{"compound": "matlockite-type BaHCl", "method": "PBE+D3", "theoretical direct gap Eg,dir [eV]": 3.469}
{"compound": "ZrO2", "space_group": "P4_2/nmc", "system": "(100) face, 7.2 Å thick film", "method": "PBE", "remark": "doubtful: it includes the strain energy of another functional's geometry", "E_surf [J m-2]": 1.0, "measured": "ZrO2 (tetragonal, P42/nmc): mean surface energy = 0.9 J/m² (powder, nanostructure, surface enthalpy, nanocrystalline, area from XRD crystallite size, oxide melt solution calorimetry)"}
{"compound": "B2 RbCl", "system": "(110) face, 13.7 Å thick film", "method": "PBEsol+D3", "electron affinity [eV]": 0.4, "measured": "RbCl (Fm-3m): electron affinity = 0.5 eV (film, photoelectric yield with synchrotron radiation)"}
{"compound": "GaAlAsSb", "space_group": "Pmm2", "system": "Ge substituting for Sb, under -3% of biaxial strain in the (001) plane ({001} on the underlying tetragonal axes), 1 in 8", "method": "LDA", "remark": "doubtful: it includes the strain energy of another functional's geometry", "ΔE_sub [eV]": 0.7}
{"compound": "Mg3CdO4", "space_group": "C2/m", "system": "(010) surface, 7.7 Å film", "method": "PBE", "E_surf [J m-2]": 1.7}
{"compound": "MoWN2", "space_group": "P3m1", "method": "PET-OMat-S (machine-learned potential)", "bulk modulus [GPa]": 277}
{"compound": "Mo2WNbS8", "space_group": "Cm", "system": "2D sheet, 1-layer", "method": "PBE+D3(BJ)", "energy of cleavage [J m-2]": 0.6}
{"compound": "Pt3SeS5", "system": "2D sheet", "method": "PW91", "remark": "doubtful: it includes the strain energy of another functional's geometry", "ΔE_mix vs. isostructural 2D PtSe2 and 2D PtS2 [meV/atom]": 3.672}
{"compound": "orthorhombic GeS", "space_group": "Pnma", "system": "2D sheet, 1-layer", "method": "rev-vdW-DF2", "effective mass of electrons [m_e]": 0.91}
{"compound": "La8O4Se7S", "space_group": "P1", "method": "PBE+D3(BJ)", "remark": "doubtful: it includes the strain energy of another functional's geometry", "energy of mixing ΔE_mix (reference states: La2OSe2 and La2OS2, both in space group P21/c) [meV/atom]": -0.964}
{"compound": "YN", "system": "(001) slab, ca. 7 Å thick, outermost yttrium exchanged for indium", "method": "LDA", "remark": "doubtful", "E_vac − EF [eV]": 5.2}
{"compound": "HfTi3N4", "space_group": "Cmmm", "method": "PBEsol", "density of states N(E) averaged over approximately EF ± 0.4 eV [states/eV per atom]": 0.401}
{"compound": "AlGa4As5", "space_group": "Imm2", "system": "neutral As vacancy (next to 2 Al and 2 Ga), simulation box of 30 atoms", "method": "PBEsol", "remark": "doubtful", "M_tot per cell [μ_B]": 0.323, "largest single-site spin moment (m_max) [μ_B]": 0.026}
{"compound": "BiSbSeTe2", "space_group": "Cm", "system": "neutral Sb vacancy (next to 3 Se and 3 Te), simulation box of 30 atoms", "method": "LDA", "remark": "doubtful", "M_tot per cell [μ_B]": 0.415, "largest single-site spin moment (m_max) [μ_B]": 0.050}
{"compound": "HfSeTe", "system": "As dopant on a Te site in a sheet, 8.33% As doping", "method": "WC", "density of states N(E) averaged over approximately EF ± 0.4 eV [states/eV per atom]": 0.178}
{"compound": "Zn4MgO5", "space_group": "I-4", "system": "(100) face, 14.4 Å thick film", "method": "MACE-MPA-0 (machine-learned potential)", "E_surf [J m-2]": 1.6}
{"compound": "Cu2HfSc", "space_group": "P4/mmm", "system": "(110) face, 4.5 Å thick film", "method": "PBEsol", "density of states N(E) averaged over approximately EF ± 0.2 eV [states/eV per atom]": 1.294}
{"compound": "TaBaS3", "space_group": "P6_3/mmc", "method": "PBE", "remark": "doubtful: it includes the strain energy of another functional's geometry", "formation energy from the elements [eV per atom]": -1.6}
{"compound": "TiO2", "space_group": "P6_222", "system": "(11-20) face, 9.5 Å thick film", "method": "PBEsol", "E_surf [J m-2]": 0.7, "measured": "TiO2 (rutile, P42/mnm): mean surface energy = 2.2 J/m² (surface enthalpy)"}
{"compound": "AlGaIn2O6", "space_group": "R3", "method": "PBE", "formation energy from the elements [eV per atom]": -1.9}
{"compound": "BaFe2OS2", "space_group": "Pmmn", "system": "(100) surface, 3.8 Å film", "method": "PBEsol", "avg. NN distance rNN [angstrom]": 2.036, "z_max − z_min of the slab's atomic positions [angstrom]": 2.461, "closest atom–atom distance [angstrom]": 1.814}
{"compound": "NbTa2C3", "space_group": "Immm", "system": "(010) face, 9.0 Å thick film", "method": "PBE", "E_surf [J m-2]": 1.5}
{"compound": "SrBa3F4I4", "system": "2D sheet", "method": "PBEsol", "remark": "doubtful", "ionization energy [eV]": 6.8}
{"compound": "FeKSe2", "space_group": "C2/c", "system": "neutral Fe vacancy, simulation box of 32 atoms", "method": "r2SCANh", "theoretical occupied-unoccupied gap [eV]": 0.762, "M_tot per cell [μ_B]": 2, "largest single-site spin moment (m_max) [μ_B]": 3.542}
{"compound": "Al2PAs", "space_group": "R3m", "system": "(0001) biaxial strain ε = +1% (a {111} plane of the underlying cubic structure)", "method": "HSEsol", "theoretical largest Eg near the Fermi energy [eV]": 2.045, "theoretical occupied-unoccupied gap [eV]": 2.045}
{"compound": "ReSTe", "space_group": "I-4m2", "system": "neutral Te vacancy, simulation box of 24 atoms", "method": "PBEsol", "remark": "doubtful", "M_tot per cell [μ_B]": 0.111, "largest single-site spin moment (m_max) [μ_B]": 0.040}
{"compound": "Ga2MgGeN4", "space_group": "I-4", "system": "neutral Ge-on-Ga antisite (site 1 of 2), 40-atom simulation cell, with respect to the elemental phases", "method": "r2SCAN+D3(BJ)-ATM", "ΔEf [eV]": 2.5}
{"compound": "Sn4Pd", "space_group": "Ccce", "system": "(001) face, 13.1 Å thick film", "method": "PBE", "E_surf [J m-2]": 0.6}
{"compound": "CsCl-type GdCd", "space_group": "Pm-3m", "system": "(110) surface, 21.0 Å film", "method": "PBEsol", "remark": "doubtful", "density of states N(E) averaged over approximately EF ± 0.2 eV [states/eV per atom]": 1.309, "spin polarization near EF [%]": -3.74}
{"compound": "Ni2Co3Si10", "space_group": "C2/m", "system": "(100) face, 10.9 Å thick film", "method": "LDA", "density of states N(E) averaged over approximately EF ± 0.2 eV [states/eV per atom]": 0.374}
{"compound": "Zn2SSe", "space_group": "R3m", "system": "(11-20) face, 7.8 Å thick film", "method": "Stillinger-Weber (force field)", "E_surf [J m-2]": 1.0}
{"compound": "Cr2ZnO2Se2", "space_group": "Cm", "system": "neutral Cr vacancy (site 3 of 3), simulation box of 28 atoms", "method": "PBEsol", "remark": "doubtful: the moment doesn't fit the electron count, so bands are partly filled on this k-mesh", "M_tot per cell [μ_B]": 18.55, "largest single-site spin moment (m_max) [μ_B]": 2.299}